Calculated properties

the NdAu2Si2(100) surface in I4/mmm, tetragonal (4.3 Å thick film) was studied in PBEsol (remark: not the ground state), where its work function equals 4.2 eV.

Within AM05, the (010) surface of MoGeO4 in Cmmm (13.4 Å film) (remark: not the ground state; doubtful) is found to have a work function of 5.1 eV.

SrSnP(100) surface in P4/nmm (8.6 Å film) was studied in LDA, where its work function equals 3.2 eV.

The (100) surface of HfNi2Si2 in I4/mmm (7.4 Å film) was studied in r²SCAN, where its work function equals 4.7 eV.

The (10-10) surface of PdNi in R-3m (6.1 Å film) was studied in PBEsol, where its work function equals 5.0 eV.

The (001) facet of iron diantimonide (FeSb$_{2}$) in Pnnm (4.7 Å film) was studied in PW91 (remark: doubtful), where its work function equals 4.2 eV.

Experimentally, PtSi (Pnma) has a work function of 4.97 eV. MnP-type platinum silicide(100) surface (5.6 Å film) was studied in PBEsol, where its work function equals 5.2 eV.

Within revPBE, CoNiGeSi(010) surface in Pmc2$_{1}$ (5.8 Å film) is found to have a work function of 3.9 eV.

A neutral arsenic antisite on the germanium site (As$_{Ge}$) (site 1 of 2) in a sheet of GeAsSe (24-atom cell) was studied in PBEsol, where its work function equals 4.4 eV.

A slab model of the (001) surface of NiCu (about 8 Å thick ({311} on the underlying cubic axes)) was studied in PBEsol, where its work function equals 4.8 eV.

A 2D slab of VSnS$_{4}$ in P2/m (1 layer) was studied in PBE+D3(BJ), where its work function equals 5.9 eV.

Within rev-vdW-DF2, the (001) facet of manganese arsenide (MnAs) in Pnma (8.9 Å film) is found to have a work function of 4.9 eV.

In the lab, Lu (P63/mmc) shows a work function of 3.3 eV (experimental value quoted from Michaelson's 1977 compilation). Within PBE, the (0001) surface of Lu in P63/mmc (21.9 Å film) is found to have a work function of 3.4 eV.

The (001) surface of rock-salt InN in Fm-3m (9.3 Å film) was studied in LDA, where its work function equals 4.6 eV.

In the lab, Sb (rhombohedral, R-3m) shows a work function of 4.6 eV. Within PBE, the (11-20) surface of rhombohedral Sb in R-3m (4.4 Å film) is found to have a work function of 4.3 eV.

Measurements on LaFeSi (P4/nmm) find a work function of 3.2 eV (powder). Within PBEsol, LaFeSi(100) surface in P4/nmm (4.0 Å film) (remark: doubtful) is found to have a work function of 3.1 eV.

Within PBE, the (010) surface of WP2 in Cmc21 (22.3 Å film) is found to have a work function of 5.0 eV.

A neutral oxygen-site vacancy (V$_{O}$) in a sheet of tungsten difluoride dioxide (WO$_{2}$F$_{2}$) (20-atom cell) was studied in PBEsol (remark: doubtful), where its work function equals 5.8 eV.

Within revPBE, the (001) surface of Fe2As in P4/nmm (5.8 Å film) is found to have a work function of 4.0 eV.

Within PBE+D3, SnGe$_{2}$(010) surface in Imm2 (19.3 Å film, hydrogen-capped) is found to have a work function of 4.0 eV.

Within PBE, CsCl-type HfCo(110) surface (13.2 Å film) (remark: not the ground state) is found to have a work function of 4.0 eV.

When CoSi2 (Fm-3m) is measured, the work function is 4.62 eV (polycrystal). Within PBEsol, fluorite-type cobalt disilicide(111) surface in Fm$\bar{3}$m (12.3 Å film) is found to have a work function of 5.1 eV.

The (111) surface of L12 Fe3Ga in Pm-3m (8.4 Å film) was studied in PBE, where its work function equals 4.7 eV.

Experimentally, W (bcc, Im-3m) has a work function of 4.39 eV (single crystal, (111) face). A15 tungsten(111) surface (8.4 Å film) was studied in PBEsol, where its work function equals 4.5 eV.